- monoclinic Ag₇PbP₃S₁₂ in P2₁/c: vdW-DF2 (remark: it relaxed far from the starting structure) lattice parameter along the a axis 11.388 Å, cell length b 10.343 Å, lattice constant c 22.326 Å, beta 119.56 degrees
- rhombohedral barium chromate(V) in R-3m: GGA-PBEsol magnetic moment per atom 0.15 Bohr magnetons per atom
- fangite (Tl₃AsS₄): PBE+D3 (remark: D3 may have made this false) formation energy from the elements -0.32 eV/atom
- cubic iron orthogermanate in Fd-3m: r2SCAN meta-GGA formation energy from the elements -1.55 eV/atom
- KCu4AsS4 in P21: HSE06+D3 computed min. direct gap 2.32 eV
- alpha-niobium dioxide in I4₁/a: r2SCAN0 elastic constant C33 437 GPa, elastic constant C44 100 GPa, elastic constant C66 62.2 GPa [expt.: C33 388 GPa (295 K, ultrasonic velocities), C44 94 GPa (low-temperature phase (distorted rutile), at low temperature), C66 57 GPa (low-temperature phase (distorted rutile), single crystal, low temperature)]
- NaFeO2 in Pna21: vdW-DF3-opt2 computed band gap 1.52 eV
- CsCl-type cesium bromide: PBE+D3 TO(Γ) frequency 66.9 cm^-1 [expt.: zone-centre TO phonon 74.5 cm⁻¹ (CsCl type, infrared absorption)]
- delafossite cuprous ferrite in R-3m: r2SCAN+U lattice parameter along the a axis 3.040 Å, lattice constant c 17.134 Å [expt.: a = 3.04, c = 17.15 Å (delafossite)]
- siderite (FeCO3) in R-3c: r2SCAN, with HSE06's ε∞ ε(0) 7.9 [expt.: static permittivity 6.78 (siderite, natural mineral)]
- rhombohedral gallium trifluoride in R-3c: revTPSS formation energy from the elements -2.57 eV/atom [expt.: formation enthalpy -278 kcal/mol (single crystal, 298 K)]
- B2 zirconium cobalt in Pm-3m: GGA-PBEsol formation energy from the elements -0.30 eV/atom [expt.: formation enthalpy -71.6 kJ/mol (298 K, direct synthesis calorimetry)]
- hexagonal palladium silicide: revPBE average volume per atom 14.6 Å³ per atom [expt.: volume 13.94 Å³/atom (diffraction)]
- monoclinic Pb₂VO₂(SeO₃)₂Cl in P2₁: r2SCAN+D4 average volume per atom 15.6 Å³ per atom [expt.: volume 15.75 Å³/atom (293 K, diffraction)]
- cubic cerium mononitride in Fm-3m: BLYP site-resolved spin magnetic moment of Ce 0.48 μB
- monoclinic KEuGeS₄ in P2₁: vdW-DF2 magnetic moment per atom 0.86 Bohr magnetons per atom
- rhombohedral K₃B₆O₁₀Br in R3m: B3LYP formation energy from the elements -2.57 eV/atom
- α′-NaV₂O₅: r2SCAN+D4 site-resolved spin magnetic moment of V 0.36 μB
- orthorhombic magnesium niobate in Pbcn: r2SCAN meta-GGA optical permittivity ε_opt 4.56
- rhombohedral Bi in R-3m: BLYP longitudinal sound velocity 1.66 km/s, transverse sound speed cT 0.877 km/s, TD 67.8 K [expt.: longitudinal speed of sound 2200 m/s (polycrystal), transverse speed of sound 1.1 km/s (293 K, isotropic solid), Debye temperature 118 K (calorimetric, from specific heat at very low temperatures)]
- marcasite-type ruthenium diphosphide in Pnnm: optB88-vdW lattice parameter along the a axis 5.154 Å, cell length b 5.943 Å, lattice constant c 2.921 Å [expt.: a = 5.117, b = 5.891, c = 2.871 Å (diffraction, on the paper's own axes)]
- orthorhombic Cs₂MgSn₃Se₈ in P2₁2₁2₁: GGA-PBEsol computed min. direct gap 1.15 eV [expt.: band gap 1.92 eV (orthorhombic)]
- triclinic La₄Cu₆MnS₁₀ in P-1, at the r²SCAN equilibrium geometry: PBEsol with its own U and V site-resolved spin magnetic moment of Mn 4.47 μB
- orthorhombic Ba₅In₄Te₄S₇ in Imm2: DFT-LDA computed band gap 1.20 eV [expt.: band gap 2.13 eV (optical absorption edge)]